## Sr6V5O15 [P1]
PBE+U results
max. atomic spin moment ms: 1.640 Bohr magnetons

## Cu5Mn2O6 [No. 162]
r²SCAN results
max. atomic spin moment ms: 3.770 Bohr magnetons

## BaMn4Sb12 [Im-3]
GGA-PBE results
max. atomic spin moment ms: 1.870 Bohr magnetons

## BaMnSb2 [I4/mmm], +0.75% uniaxial strain along [110]
r²SCAN results
max. atomic spin moment ms: 4.158 Bohr magnetons
E(ε) − E(0): 0.302 meV per atom
uniaxial stress (tension positive): 0.457 GPa
experimental value: BaMnSb2 (I4/mmm): ordered moment 3.95 μB (for Mn, at 4 K, by neutron diffraction, on a single crystal)

## O12Sr6V2Zn [No. 12]
r²SCAN results
max. atomic spin moment ms: 0.000 Bohr magnetons

## Cl2Mn, sheet
HSE results
max. atomic spin moment ms: 4.513 Bohr magnetons

## Fe2O6PbTi [No. 146], ε_biax = -0.5% in the (0001) plane
PBE+U results
max. atomic spin moment ms: 4.108 Bohr magnetons

## Cr2MnS4 [No. 12], [010] axis strained uniaxially by +1.2%
GGA-PBEsol results
max. atomic spin moment ms: 3.603 Bohr magnetons
E(ε) − E(0): 0.734 meV per atom
uniaxial stress (tension positive): 1.485 GPa
experimental value: unstrained Cr2MnS4 (Fd-3m): ordered moment 4.7 μB (for Mn, at 4.2 K, by neutron diffraction)